S2Sc (space group C2/m) by hybrid DFT (HSE06) => mean distance from the Sc site to its 7 nearest neighbours 2.653 Å
AgAuGe4La4 (space group Cm) by PET-OMAD-S (machine-learned potential) => bulk modulus 64 GPa
LiP2Pd2Sm (space group P-3m1) by CHGNet 0.3.0 (machine-learned potential) => volume 16.8 Å³ per atom
ordered Sr0.5Ca0.5Co4Sn2 (space group I422) by TPSS => net moment 0.82 μB per atom
ZnIn2PbAs4 (space group I-42m) by PET-OMat-S (machine-learned potential) => shear modulus (Hill average) 24.84 GPa, Young's modulus (Hill average) 63.56 GPa, elastic constant C11 68.35 GPa, elastic constant C12 36.76 GPa, elastic constant C13 37.67 GPa, elastic constant C33 71.74 GPa
Al5Co4Pt (space group P4/m) by PET-OMat-S (machine-learned potential) => lowest optical phonon at the zone centre (negative if imaginary) 116.1 cm⁻¹
scheelite-type YVO4 (space group I41/a), -1.5% uniaxial strain along [001] by DFT (r2SCAN) => volume 11.7 Å³ per atom [experiment: unstrained YVO4 (I41/amd): volume 13.28 Å³/atom (diffraction)]
Ni8W (space group I4/mmm) by PET-OMat-S (machine-learned potential) => elastic constant C44 131.3 GPa, Poisson's ratio (Hill average) 0.311, longitudinal speed of sound in a polycrystal 5.614 km/s, transverse speed of sound in a polycrystal 2.942 km/s, elastic Debye temperature 437.3 K
AlMo12Ti (space group P2/m), under 12 GPa by DFT (PBEsol) => volume 14.6 Å³ per atom
SrLuF5 (space group Immm) by hybrid DFT (HSE06) => density 4.350 g/cm³, mean distance to the nearest neighbour 2.167 Å, lattice constant a 4.257 Å, lattice constant b 7.173 Å, lattice constant c 8.940 Å, mean distance from the Lu site to its 6 nearest neighbours 2.137 Å
Ag2LiSe4Ta (space group I-4), -4.5% [100] uniaxial strain, lateral dimensions fixed by PET-OMat-S+D3(BJ) (machine-learned potential) => energy relative to the unstrained cell 8.894 meV/atom, uniaxial stress, positive in tension -2.575 GPa
GaAlPAs (space group Pmm2), -2% biaxial strain in the (001) plane by evGW@r2SCAN => theoretical band gap 1.83 eV
Br2Cl2MgRb2 (space group I4/mmm) by DFT (r2SCAN) => mean electron mass 0.38 electron masses
Cu3MgS2Se2 (space group R3m) by DFT (PBEsol) => energy of formation -0.37 eV per atom
AlGd2Rh3 (space group R-3m) by hybrid DFT (HSE06) (remark: without LO-TO splitting) => top optical phonon 357 cm⁻¹
I7Nb3Te (space group P3m1), +1.6% strain applied along the [11-20] axis by r2SCAN+D3(BJ) => volume 32.4 Å³ per atom